Calculated properties

[DD-r2SCANH+SOC] monoclinic Ca3Sn2PbTe6 (No. 12), +1% biaxial strain in the (001) plane: calculated smallest direct gap = 0.236 eV
[r2SCAN] tetragonal BaAuSnGe2 (No. 107): density = 8.019 g/cm³, mean distance to the nearest neighbour = 2.851 Å, lattice constant a = 4.832 Å, lattice constant c = 10.61 Å, mean distance from Sn to its 4 nearest neighbours = 2.816 Å, mean distance from Ge to its 4 nearest neighbours = 2.732 Å
[r2SCAN+D3(BJ)-ATM] orthorhombic ZrSe5 (No. 63), -2.4% uniaxial strain along [001]: volume = 26 Å³ per atom
[rVV10] HfSnSe2Te2 (C2/m), +1% biaxial strain in the (100) plane (remark: without LO-TO splitting): highest zone-center phonon = 177 cm⁻¹
[r2SCAN] trigonal CsLiZnF6 (No. 149): formation energy = -2.2 eV per atom
[PBEsol] triclinic NaAg2BiBr3Cl3 (No. 1): formation energy = -0.9 eV per atom
[PBEsol] tetragonal MgCdHg2Se4 (No. 121), +1.6% uniaxial strain along [100], other dimensions held: lowest optical phonon at the zone centre (negative if imaginary) = 24.40 cm⁻¹
[r2SCAN] tetragonal LaCoIn5 (No. 123): density = 7.816 g/cm³, mean distance to the nearest neighbour = 2.880 Å, lattice constant a = 4.635 Å, lattice constant c = 7.634 Å, mean distance from the La site to its 12 nearest neighbours = 3.312 Å; vs experiment: a = 4.64 Å (single crystal, single-crystal X-ray diffraction)